Simulation summary

In experiments on C16H8N2 (P-1), a = 3.798, b = 8.391, c = 9.099 Å (103 K, X-ray diffraction, on the paper's own axes). r2SCAN+D3(BJ) predicts that C16H8N2 in P-1 (remark: doubtful: two programs disagree under rVV10) has an a-axis lattice constant of 3.764 angstrom.